DFT results

Q: What does GGA-PBEsol give for GaFeMo2N in P4/mmm, #123?
A: The average DOS within approximately ±0.2 eV of the Fermi level is 0.547 states/eV per atom, the spin polarization near the Fermi level is -15.30 %, the shear modulus (VRH average) is 121.8 GPa, the isotropic Young's modulus in the Voigt–Reuss–Hill (VRH) scheme is 315.3 GPa, the c11 is 551.9 GPa and the c12 is 91.95 GPa.

Q: What does GGA-PBEsol give for Pb2SrN2 in P-3m1, #164?
A: The mean atomic volume is 20.1 Å³ per atom.

Q: What does LDA+SOC give for Al3Pd2Hf3 in P-62m, #189 (-3% uniaxial strain along [1-100])?
A: The average DOS within approximately ±0.2 eV of the Fermi level is 0.573 states/eV per atom.

Task: estimate the optPBE-vdW result for Bi3Al2Ga in P3m1, #156.
Answer: B0 37 GPa

Q: What does r²SCAN give for CuZn2AlTe4 in Aem2?
A: The enthalpy of formation is -0.49 eV atom⁻¹.

Task: estimate the r²SCAN+D3(BJ) result for Sn3SSe3Te2 in P3m1, #156 (P3m1 order with 0% unlike pairs).
Answer: enthalpy of formation -0.32 eV atom⁻¹

Q: What does GGA-PBEsol give for Pt4WMoSi6 in Pm, #6 (-3% biaxial strain in the (001) plane, other dimensions held)?
A: The calculated Eg is 0.00 eV.

Task: estimate the DFT-LDA result for Si7C5Ge2 in R3m, #160 (at 1 GPa).
Answer: average DOS within approximately ±0.4 eV of the Fermi level 0.184 states/eV per atom

Task: estimate the N12 result for InGa5P2Bi4 in P3m1, #156.
Answer: mean atomic volume 28.7 Å³ per atom

Q: What does GGA-PBEsol give for YUO4 in P4/mmm (+0.8% biaxial strain in the (001) plane)?
A: The mean atomic volume is 12.5 Å³ per atom.

Task: estimate the SCAN+rVV10 result for D03-ordered triiron aluminide (-2% biaxial strain in the (111) plane).
Answer: calculated Eg 0.00 eV
As measured, unstrained Fe3Al (Fm-3m) has a band gap of 0 eV (metallic, no gap).

Q: What does GGA-PBEsol give for PdPt2Ta in Pmmn, #59 (+0.8% biaxial strain in the (001) plane)?
A: The average DOS within approximately ±0.2 eV of the Fermi level is 0.444 states/eV per atom, the strain energy is 2.796 meV atom⁻¹ and the average in-plane stress (σxx + σyy)/2 (tensile > 0) is 3.650 GPa.

Task: estimate the HSE result for Sr4CaSnS6 in C2/m.
Answer: calculated minimum direct band gap 3.151 eV and 50th-percentile optical transition energy 6.163 eV

Q: What does HSE give for Gd2Co2B3C in P1 (at 3 GPa)?
A: The average DOS within approximately ±0.2 eV of the Fermi level is 0.218 states/eV per atom, the spin polarization near the Fermi level is 3.81 % and the maximum site-projected spin moment is 7.028 Bohr magnetons.

Task: estimate the PET-OMat-S+D3(BJ) (machine-learned potential) result for AlGa6BN4As4 in P1, #1.
Answer: mean atomic volume 15.6 Å³ per atom

Task: estimate the rev-vdW-DF2 result for GePtS3Se in Pm, #6.
Answer: wavenumber of the lowest-lying optical phonon at the Brillouin zone centre (negative if imaginary) 113.9 1/cm

Task: estimate the MACE-MPA-0 (machine-learned potential) result for Al4NP2As in P3m1.
Answer: mean atomic volume 18.7 Å³ per atom

Q: What does MACE-MPA-0 (machine-learned potential) give for RhNiV2 in Cmcm, #63 (+2% uniaxial strain along [100])?
A: The strain energy is 0.602 meV atom⁻¹ and the σ (uniaxial, tension positive) is 0.754 GPa.

Task: estimate the HISS+SOC result for C6H5BrN2 in P-1, #2 (at 2 GPa).
Answer: calculated Eg 3.37 eV

Q: What does GFN1-xTB (tight binding) give for 6H-silicon carbide?
A: The c44 is 116.3 GPa, the Voigt-Reuss-Hill Poisson ratio ν_VRH is 0.228, the empirical-model Hv is 20.49 GPa, the vL (polycrystal) is 11.43 km s⁻¹, the polycrystalline shear wave velocity is 6.782 km s⁻¹ and the Debye temperature from elastic wave velocities is 996.9 K.
In the lab, it shows a C44 of 163 GPa (6H), a Poisson's ratio of 0.17 (6H), a microindentation hardness of 25 GPa (6H, 300 K), a longitudinal speed of sound of 13260 m/s (6H, 300 K) and a Debye temperature of 1200 K (6H, 300 K). In the lab, SiC (phase not stated) shows a transverse speed of sound of 7.75 km/s (ceramic, ultrasonic pulse-echo).

Task: estimate the r²SCAN+rVV10 result for SnTa2ZrSe8 in P2/m, #10.
Answer: enthalpy of formation -0.94 eV atom⁻¹

Q: What does HSE06+D3(BJ) give for MoSe2 (molybdenum diselenide) in P2_1/m, #11?
A: The calculated Eg is 0.00 eV.
When MoSe2 (P63/mmc) is measured, the band gap is 1.1 eV (indirect).

Q: What does HSE give for Y6Ga2N in Fm-3m?
A: The calculated Eg is 0.00 eV.

Q: What does PBEsol+SOC give for CrB2 (chromium diboride) in Cmmm, #65 (spins parallel)?
A: The maximum site-projected spin moment is 0.729 Bohr magnetons and the maximum on-site orbital magnetic moment (absolute value) is 0.014 Bohr magnetons.
As measured, CrB2 (P6/mmm) has an ordered moment of 0.5 μB (for Cr, in a cycloidal order, by neutron scattering, on a very thin sample).

Q: What does MS-PBEl give for MgIrSn2 in Cmcm (remark: doubtful: it includes the strain energy of another functional's geometry)?
A: The enthalpy of formation is -0.37 eV atom⁻¹.

Task: estimate the HSE12s result for Al3Ru7 in C2/m, #12.
Answer: calculated Eg 0.00 eV

Q: What does r²SCAN give for Ga2Ti2Fe in P4/mbm, #127 (+1.5% biaxial strain in the (001) plane)?
A: The average DOS within approximately ±0.2 eV of the Fermi level is 0.629 states/eV per atom, the spin polarization near the Fermi level is 8.98 % and the maximum site-projected spin moment is 2.759 Bohr magnetons.

Q: What does PBEsol+D3(BJ) give for TlLiKAs in R3m, #160 (on the lattice of KLiTlSb)?
A: The calculated Eg is 0.30 eV.

Task: estimate the PBEsol+DMFT result for Nb2WV2 in R-3m, #166.
Answer: largest paramagnetic-state d-shell local moment at long times 0.305 Bohr magnetons, maximum equal-time d-shell moment 1.871 Bohr magnetons and quasiparticle mass renormalisation 1.210

Task: estimate the optB88-vdW result for C10H18Br2N4S2Sn in P-1 (-2.4% uniaxial strain along [010]) (remark: doubtful: the cells may differ in a second way, such as a distortion that only some of them made, so their differences needn't come from the stated change).
Answer: hole effective mass (harmonic mean over directions) 4.479 mₑ

Task: estimate the PBEsol+DMFT result for Fe3CoS6 in R-3.
Answer: calculated Eg 0.00 eV

Q: What does PET-OMat-S (machine-learned potential) give for VNbO4 in P21/m?
A: The B0 is 94 GPa.